DFT results

MACE-MPA-0 (machine-learned potential) run on zinc-blende HgSe [No. 216], -1.5% [111] uniaxial strain, lateral dimensions fixed (remark: without LO-TO splitting) finished: highest optical phonon frequency at Γ = 109 cm-1; vs experimental value: unstrained HgSe (F-43m): highest zone-centre phonon = 133 cm⁻¹ (90 K, Raman scattering)
GGA-PBEsol run on ordered PbS0.2Te0.8 [No. 160] (remark: without LO-TO splitting) finished: highest optical phonon frequency at Γ = 202 cm-1